DFT results

Calculations on TlHf9TaO21 in P-1 with HSE06 yield a calculated bandgap of 3.82 eV.
Calculations on Zr₂Ba₃S₇ in Pnma with r2SCAN+rVV10 yield an elastic shear modulus of 26 GPa and a Young's modulus of 68 GPa. Experiment gives Zr2Ba3S7 (P42/mnm) a Young's modulus of 69 GPa (nanoindentation of a single crystal).
With r2SCAN+rVV10, we obtain for Al₁₀Mg₄LiNaTe₂₀ in I4̄ a heat of formation of -0.70 eV/atom.
Calculations on Bi₂Ba₂O₅ in P3̄ with r2SCAN+rVV10 yield a heat of formation of -2.04 eV/atom.
With r2SCAN+rVV10, we obtain for Ti₂K₂O₅ in C2/m a cell volume per atom of 15.3 Å3/atom.
With r2SCAN, we obtain for a dilute Cu impurity in TiHfB₄ in P6/mmm a ΔH_sol(Cu) of 1.45 eV, an enthalpy of dissolution per Cu atom at saturation of 1.49 eV, a misfit volume of Cu of 9.1 Å^3 and a heat of solution at saturation minus that from the element of 0.04 eV.
With r2SCAN+rVV10, we obtain for SnGe₉ in P2₁ a bulk modulus B0 of 70 GPa.
With r2SCAN, we obtain for Ti₃CO₂ in Fddd a bulk modulus B0 of 230 GPa.
Calculations on Al₂MnSi in P6₃/mmc with r2SCAN yield a ρ of 4.17 g/cm³, a formation energy with respect to competing phases of 58 meV atom⁻¹, an E_coh of 3.96 eV/atom and an electronic DOS g(EF) of 0.30 per eV per atom.
With r2SCAN+rVV10, we obtain for an interstitial O atom (Oᵢ) in Ta₂Co₃Te₁₀ in C2/m an Eb of one added O atom of 1.84 eV, a volume occupied by a single inserted O atom of 25.1 Å^3 and a change in total cell magnetisation on addition of one oxygen atom of 0.00 μ_B.
Calculations on TaAuO₂F₂ in Cmmm with r2SCAN yield a net magnetization of 0.00 Bohr magnetons per atom.
Calculations on C12As4N12BrF31 in P1 with HSE06+D3 yield a heat of formation of -1.25 eV/atom.
With r2SCAN, we obtain for the Pd₆Ge₂Bi (011) surface in Pnma (remark: on (011), next to Pd) a ΔE‡_diss(H₂*, r²SCAN) of 0.46 eV, an energy barrier for dissociating gaseous H₂ on the surface (r²SCAN) of 0.16 eV, a dissociative chemisorption energy of H₂ with fragments on neighbouring sites at the r²SCAN level of -0.24 eV and an ETS for H₂ dissociation in r2SCAN of 0.16 eV.
With r2SCAN, we obtain for the Zn₄Ni₈Ca (310) surface in I4/mmm (spin polarisation off) a surface energy σ of 1.69 J/m².
With r2SCAN, we obtain for Ag₄Ti₅ in P4/nmm a heat of formation of -0.05 eV/atom.
Calculations on LiY7Ni7CrF40 in P1 with r2SCAN+U yield a ρ of 3.91 g/cm³ and a formation energy with respect to competing phases of 92 meV atom⁻¹.
Calculations on Mo3Te4 in R-3 with r2SCAN yield a ρ of 7.17 g/cm³, a formation energy with respect to competing phases of -42 meV atom⁻¹, an E_coh of 4.01 eV/atom and an electronic DOS g(EF) of 0.31 per eV per atom.
Calculations on LuAG (Al₅Lu₃O₁₂) with HSE06 yield a cell volume per atom of 10.6 Å3/atom.
Calculations on YLiK₂H₆ in Fm3̄m with an estimate of Ce³⁺'s light (r2SCAN+U ΔSCF and a learned potential's force constants) yield an estimated Stokes shift of the Ce³⁺ emission of 0.29 eV and a predicted full width at half maximum of each of the two Ce³⁺ emission sub-bands at 300 K of 320 meV.
Calculations on Fe5GeB2 in I4/mcm with r2SCAN yield a ρ of 7.55 g/cm³, a formation energy with respect to competing phases of 37 meV atom⁻¹, an E_coh of 5.11 eV/atom and an electronic DOS g(EF) of 0.47 per eV per atom.
With r2SCAN, we obtain for Pt₃MgNa₂ in P6₃/mmc an elastic shear modulus of 43 GPa and a Young's modulus of 112 GPa.
With r2SCAN, we obtain for monoclinic MoO₂ in P2₁/c a cell volume per atom of 10.9 Å3/atom. As measured, it has a volume of 10.83 Å³/atom (diffraction).
With r2SCAN+rVV10, we obtain for RbAgHfTe2S in P21/m a heat of formation of -1.12 eV/atom.
Calculations on the half-Heusler CoTiSb (331) surface in F4̄3m (spin polarisation off) with r2SCAN (remark: may be polar) yield a surface energy σ of 2.08 J/m².
Calculations on a neutral Ag vacancy in Tl2Ag2TiTe4 in P42/mcm with r2SCAN yield a vacancy-induced change in total magnetic moment of 0.00 μ_B.
With DD-r2SCANH with spin-orbit coupling, we obtain for Ti₂GeO₆ in P4₂/mnm a calculated bandgap of 3.29 eV.
Calculations on Bi₃Ba₄ in I4̄3d with r2SCAN+rVV10 yield an elastic shear modulus of 14 GPa and a Young's modulus of 36 GPa.
Calculations on Cs4B5C25 in Amm2 with r2SCAN yield a ρ of 2.90 g/cm³, a formation energy with respect to competing phases of 15 meV atom⁻¹, an E_coh of 6.73 eV/atom and an electronic DOS g(EF) of 0.06 per eV per atom.
Calculations on Co5Si3 in Pbam with r2SCAN yield a cell volume per atom of 10.4 Å3/atom.
Calculations on the NiWP₆ (100) surface in C2/m with r2SCAN (remark: perhaps lowered by a distortion) yield a surface energy σ of 0.63 J/m².
With r2SCAN, with faces that a learned potential relaxed and DFT didn't, we obtain for Mn₄NaB₄ in P4₂/n a formation energy of a 5 nm nanoparticle from MLIP-relaxed slabs (no DFT relaxation) of 0.057 eV/atom.
Calculations on Bi₂Ca₅SrBaSiO₆ in Fmm2 with HSE06 yield a calculated bandgap of 1.51 eV.